NbTi2TaSi8 (Amm2) | PET-OMAD-S (machine-learned potential) | formation energy: -0.58 eV/atom
HfVO4 (Pmn21) | GGA-PBE (remark: doubtful: it includes the strain energy of another functional's geometry) | formation energy: -2.84 eV/atom
Ti2CaS4 (I41/amd) | GGA-PBEsol | formation energy: -1.54 eV/atom
MoWSeTe3 (Pm) | RPBE (remark: doubtful: it includes the strain energy of another functional's geometry) | formation energy: -0.16 eV/atom
Zn5Sn (R32) | DFT-LDA | formation energy: 0.20 eV/atom
Ga3Ta2 (P4/m) | BLYP | formation energy: 0.03 eV/atom
beta-Ge3N4, input structure in space group P63/m | r²SCAN+D3(BJ) (remark: doubtful: it includes the strain energy of another functional's geometry) | formation energy: -0.21 eV/atom [measured: Ge3N4 (phase not stated): formation enthalpy -15.1 kcal/mol (298 K)]
PtCo (Pm-3m) | SCAN (remark: doubtful: it includes the strain energy of another functional's geometry) | formation energy: -0.12 eV/atom [measured: PtCo (P4/mmm): formation enthalpy -25 kJ/mol (thermochemical compilation)]